- ordered HgS₀.₅Te₀.₅ (No. 156), (0001)-plane biaxial strain: +1%: AM05 calculated energy gap 0.00 eV
- ordered Mg₀.₅Zn₀.₅GeO₃ (No. 146), (0001)-plane biaxial strain: -1%: HSE06@PBE calculated energy gap 5.05 eV
- rock-salt NaF, P = 9 GPa: r2SCAN calculated energy gap 8.13 eV [measured: NaF (NaCl structure, Fm-3m) at ambient pressure: band gap = 12.0 eV (approximate value)]
- Sr₂NiTeO₆ (No. 87): PBEsol (remark: not the ground state) calculated energy gap 0.17 eV [measured: Sr2NiTeO6 (C2/m): band gap = 3.97 eV (powder, diffuse reflectance)]
- magnesium tin zinc selenide Mg₆SnZnSe₈ (No. 12), (001)-plane biaxial strain: -3%: PBE+D3(BJ) calculated energy gap 0.20 eV
- intermetallic TiTaCu₂ (No. 47): PBEsol calculated energy gap 0.00 eV
- intermetallic AgCoPdSn (No. 6): PBEsol calculated energy gap 0.00 eV
- Mg2CdZnO4 (Pm), -2% biaxial strain in the (001) plane: PBE0@PBE calculated energy gap 3.53 eV
- tantalum vanadium oxide TaVO₄ (No. 65), ISPIN = 1: revPBE calculated energy gap 0.00 eV
- ZnCd₂Hg₃S₃Te₃ (No. 8), (001) plane strained biaxially by +1%, remaining dimensions unchanged: LDA calculated energy gap 0.00 eV
- scandium indium aluminum nitride Sc₃In₂AlN₆ (No. 156), (0001)-plane biaxial strain: +1.5%: PBEsol calculated energy gap 0.68 eV
- marcasite-type FeP₂, (001)-plane biaxial strain: +4.5%: PBE calculated energy gap 0.21 eV [measured: unstrained FeP2 (Pnnm): band gap = 0.37 eV]